Computed values

Compound	Space group	Case	Theory	V/N [Å3/atom]	expt.
Mg2 Se2 Sn1 Te2	P2, No. 3	at 6 GPa	B1WC	26.2	-
hexagonal calcium hydride	-	initialized in the P63/mmc phase	PBEsol+D3	10.4	CaH2 (Pnma): volume 11.98 Å³/atom (diffraction)
nitrogen oxychloride	P21/c, No. 14	at 6 GPa	vdW-DF3-opt1	14.2	-
ordered Cd0.8Hg0.2Se	I-4m2, No. 119	-	PET-OMat-S (machine-learned potential)	30.1	-
Ca2 Co1 O3	Immm, No. 71	-	hybrid DFT (HSE06)	12.3	Ca2 Co1 O3 (Cm): volume 19.71 Å³/atom (diffraction)
ordered Cs0.75Rb0.25Br	Cmmm, No. 65	-	PET-OMat-S (machine-learned potential)	48.8	-
C49-titanium disilicide	-	ε_biax = -1% in the (100) plane	hybrid DFT (HSE06)	13.8	unstrained TiSi2 (Fddd): volume 14.14 Å³/atom (diffraction)
Ta3Nb2	R-3m	-	DFT (r2SCAN)	18.0	-
Hg1 K2 Se2	I4/mmm, No. 139	-	DFT (PBEsol)	37.1	-
Al2 Ba1 H2	P-3m1, No. 164	-	DFT (r2SCAN)	18.7	-
MoVSi2	P2/m	-	TM	13.4	-
Ag1 Ni2 Pd1 Sn2	Cmmm, No. 65	-	DFT (r2SCAN)	17.8	-
silicon dioxide	Ibam, No. 72	uniaxially strained by -2.4% along [100]	non-SCC DFTB (tight binding)	12.6	unstrained SiO2 (P3221): volume 12.58 Å³/atom (298 K, diffraction)
Ti2Pt2GeSi	R3m	-	DFT (r2SCAN)	17.2	-
C2 Nb4 S1 Sn1	P-6m2, No. 187	-	MS2	14.8	-
sodium diselenide	P-1, No. 2	-	DFT (r2SCAN)	27.6	-